Calculated properties

SiCO4 (P2), neutral Si vacancy (site 2 of 2), supercell of 36 atoms / DFT (PBEsol) / average displacement of first-nearest-neighbor atoms away from the defect site -0.128 Å / largest displacement of a host atom 0.362 Å
Hf2ZrSr3O9 (Cmmm) / DFT (PBEsol) (remark: doubtful) / directionally averaged hole effective mass (harmonic mean) 1.218 m_e
(001)-oriented Ni3Fe2 surface (Immm), 19.0 Å thick film / PET-OMat-S (machine-learned potential) / surface formation energy 2.5 J/m²
PtPd2Cs2Se4 (Fmmm) / DFT (PBEsol) / V/N 28 Å^3/atom
TiGe2, (010)-cut slab, ~11 Å thick, outermost Ge replaced by Si / DFT-LDA / work function 4.8 eV
In4CuAg (I422), neutral Ag vacancy, supercell of 24 atoms / DFT (r2SCAN) / density of states within about 0.4 eV of the Fermi energy 0.384 states/eV per atom
Ga2PSb (P-4m2), neutral antisite Ga on the Sb sublattice, in-plane strain: +1% biaxial, plane: (001), cell size: 32 atoms, μ_i = μ_i(pure element) / DFT (r2SCAN) (remark: doubtful: it includes the strain energy of another functional's geometry) / E_f 1.4 eV
SrGeMoO6 (P312) / DFT (PBE) / Debye characteristic temperature from elastic data 399.3 K
NaSnP (P63mc), (11-20) surface, 5.8 Å film / DFT (r2SCAN) / electron affinity χ 3.3 eV
GaAlIn3Sc2YN8 (Cm) / PET-OMAD-S (machine-learned potential) / V/N 12 Å^3/atom
NiK2F4 (I4/mmm), neutral Ni vacancy, supercell of 28 atoms / DFT (PBEsol) / average displacement of first-nearest-neighbor atoms away from the defect site 0.252 Å / largest displacement of a host atom 0.358 Å
(010)-oriented MnP-type CoAs surface, 7.0 Å thick film / DFT-LDA (remark: doubtful) / work function 5.2 eV
GeF2 (P41212) / r2SCAN+rVV10 / V/N 16 Å^3/atom; vs experimental value: GeF2 (P212121): volume = 16.73 Å³/atom (diffraction)
B2 MoW / DFT (PBE) / cell parameter a 3.172 Å / volumetric mass density 14.56 g/cm3 / average nearest-neighbor distance 2.747 Å / shortest nearest-neighbor distance 2.747 Å
(010)-oriented brookite TiO2 surface (Pbca), 13.9 Å thick film / Buckingham (force field) / surface formation energy 2.2 J/m²; vs experimental value: TiO2 (brookite, Pbca): mean surface energy = 1 J/m² (calorimetry)
(001)-oriented beta-SnF2 surface, 8.2 Å thick film / DFT (PBE) / electron affinity χ 1.8 eV